| formula | space group | system | measured | functional | result |
|---|---|---|---|---|---|
| HfSnS4 | Cmmm | +1.5% uniaxial strain along [100] | - | PBEsol | cell length a 8.584 angstrom; unit-cell parameter b 8.612 angstrom; c-axis length 3.700 angstrom; density 5.166 g/cc; average nearest-neighbor distance 2.502 angstrom; smallest first-neighbour distance of sulfur 2.490 angstrom |
| Y2Zn17 | R-3m | - | a = 8.971, c = 13.139 Å (single crystal, single-crystal diffraction) | PBE | density 6.988 g/cc; average nearest-neighbor distance 2.629 angstrom; cell length a 8.984 angstrom; c-axis length 13.15 angstrom; mean bond length between the Y site and its 19 nearest neighbours 3.283 angstrom |